C20H10N4O2 (#2), P = 3 GPa by r2SCAN+D3(BJ) => volume per atom 9 A^3/atom; vs experimental value: C20H10N4O2 (P-1) at ambient pressure: volume 10.30 Å³/atom (296 K, diffraction)
Ba2ZnF6 (barium zinc fluoride) (#139), -3% equibiaxial strain in (110) by PET-OMAD-S+D3(BJ) (machine-learned potential) => volume per atom 14 A^3/atom
TaNbPt4 (P-3m1) by DFT-PBEsol => volume per atom 16 A^3/atom
Sc2SiO (R-3m) by DFT-PBEsol => volume per atom 14 A^3/atom